Simulation summary

Cu2PSe4 (I-42m)
functional: SevenNet-l3i5 (machine-learned potential)
C44: 16.25 GPa
Poisson's ratio ν_H in the Hill approximation: 0.351
longitudinal wave speed c_L in a polycrystal: 3.239 km/s
transverse wave speed c_T in a polycrystalline solid: 1.553 km/s
elastic Debye temperature θ_D: 181.0 K

Gd3Sc3TeO12 (R3)
functional: DFT (PBEsol)
CBM effective mass: 1.38 mₑ

3R-molybdenum diselenide
functional: r²SCAN0
calculated minimum vertical band gap: 2.658 eV
measured: MoSe2 (2H, P63/mmc): smallest direct gap 1.69 eV (single crystal, 77 K, A exciton series limit, E perpendicular to c, exciton absorption series)

CuMo2Ti3 (P4/mmm)
functional: TPSS
ΔE_f: -0.09 eV atom⁻¹

MgCaGe (P4/nmm)
functional: PET-MAD-S 1.6 (machine-learned potential)
C44: 37.76 GPa
Poisson's ratio ν_H in the Hill approximation: 0.191
longitudinal wave speed c_L in a polycrystal: 5.506 km/s
transverse wave speed c_T in a polycrystalline solid: 3.404 km/s
elastic Debye temperature θ_D: 390.1 K

Ir2Ti2Ca (I4/mmm), at p = 7.5 GPa
functional: HSE06 hybrid DFT
near-Fermi-level density of states (DOS, window half-width ≈ 0.2 eV): 0.553 states/eV per atom

Al2In2N3As (Pm)
functional: r2SCAN meta-GGA
a: 5.904 Å
lattice parameter b: 3.368 Å
c-axis lattice parameter: 6.173 Å
D_calc: 5.426 g/cm^3
average nearest-neighbor distance ⟨d_NN⟩: 2.052 Å
lattice parameter β (conventional cell): 92.95 degrees

B2 ZrCo
functional: DFT-LDA
remark: not the ground state
ΔE_f: -0.35 eV atom⁻¹
measured: formation enthalpy -71.6 kJ/mol, or -0.371 eV/atom (298 K, direct synthesis calorimetry)

D022 Ni3V
functional: rev-vdW-DF2
ΔE_f: -0.26 eV atom⁻¹

Na3Sr3AsSb2 (P-62m)
functional: DSH
calculated band gap: 1.86 eV

TiInNaF6 (P312)
functional: HSE06 hybrid DFT
calculated minimum vertical band gap: 4.232 eV
hole effective mass (harmonic mean over directions): 1.772 mₑ
G_H: 7.24 GPa
Hill-averaged Young's modulus: 19.52 GPa
C11: 39.73 GPa
C12: 24.58 GPa

CsScS2 (P-3m1)
functional: PET-OMat-S+D3(BJ) (machine-learned potential)
G_H: 28.32 GPa
Hill-averaged Young's modulus: 71.23 GPa
C11: 86.25 GPa
C12: 28.30 GPa
C13: 23.14 GPa
C33: 123.2 GPa

MgSc2ZrN4 (I-42m)
functional: mBEEF
average volume per atom: 14.4 Å3/atom

strontium zinc oxide (SrZnO2) (R-3m), +2% equibiaxial strain in (10-10)
functional: r2SCAN meta-GGA
lowest optical phonon frequency at Γ (imaginary shown as negative): 115.6 cm^-1
average electronic part of the relative permittivity: 3.180
direction-averaged n(0): 1.783

PbSrBa2Se4 (P2/m)
functional: r2SCAN meta-GGA
remark: without LO-TO splitting
highest-frequency Γ mode without LO–TO splitting: 143 cm^-1

Ir3CoSb4Te4 (R3)
functional: ωB97X
remark: doubtful: it includes the strain energy of another functional's geometry
ΔH_mix relative to IrSbTe (P213) and CoSbTe (P213): 7.940 meV/atom

Pb2ScNaO6 (R3), -0.5% equibiaxial strain in (10-10)
functional: DFT (PBEsol)
lowest optical phonon frequency at Γ (imaginary shown as negative): 120.4 cm^-1

CdMgZnSSe2 (Cc), +1.5% uniaxial strain along [010]
functional: MACE-MPA-0 (machine-learned potential)
ΔE vs. the undeformed cell: 0.883 meV/atom
stress along the uniaxial loading direction (positive for tension): 0.733 GPa

laitakarite (Bi4Se3), -3% [1-100] uniaxial strain
functional: SCAN+rVV10
calculated band gap: 0.00 eV

BaZnGa2Ge (I-4m2)
functional: DFT (PBEsol)
ΔE_f: -0.40 eV atom⁻¹

CoSrO6Br (P312), fixed SrCoO6I cell
functional: PET-OMat-S (machine-learned potential)
remark: without LO-TO splitting
highest-frequency Γ mode without LO–TO splitting: 636 cm^-1

YInNa2I6 (R3)
functional: DFT-LDA
remark: doubtful: it includes the strain energy of another functional's geometry
ΔE_f: -1.42 eV atom⁻¹

V3S5Se (P3m1)
functional: r²SCAN+D3(BJ)
remark: without LO-TO splitting
highest-frequency Γ mode without LO–TO splitting: 442 cm^-1

RbCsSe (P4/nmm)
functional: PET-OMat-S (machine-learned potential)
remark: without LO-TO splitting
highest-frequency Γ mode without LO–TO splitting: 119 cm^-1

ordered Ge0.1Si0.9 (R3m)
functional: TPSS
remark: doubtful: it includes the strain energy of another functional's geometry
ΔE_f: 0.01 eV atom⁻¹

InGa5ScP7 (R3m)
functional: HSE06 hybrid DFT
calculated band gap: 1.66 eV

Ag8Mo (I4/mmm)
functional: HSE06 hybrid DFT
calculated band gap: 0.00 eV

Y2CuAl (Fm-3m)
functional: MS0
near-Fermi-level density of states (DOS, window half-width ≈ 0.2 eV): 0.666 states/eV per atom
average v_F: 3.300 10⁵ m/s

Li6S2Se (I4/mmm), +0.75% equibiaxial strain in (001)
functional: r2SCAN meta-GGA
lowest optical phonon frequency at Γ (imaginary shown as negative): 121.0 cm^-1
average electronic part of the relative permittivity: 3.751
direction-averaged n(0): 1.937
birefringence Δn (n_e − n_o): -0.003

V2LuYO8 (I-4)
functional: DFT (PBEsol)
ΔE_f: -3.04 eV atom⁻¹

Ta2W2Cu (C2/m)
functional: r2SCAN meta-GGA
⟨d_NN⟩ (Cu site, 8-fold coordination): 2.765 Å

ordered PbGe0.5Sn0.5 (P3m1), -1.6% equibiaxial strain in (0001)
functional: DFT (PBEsol)
remark: without LO-TO splitting
highest-frequency Γ mode without LO–TO splitting: 181 cm^-1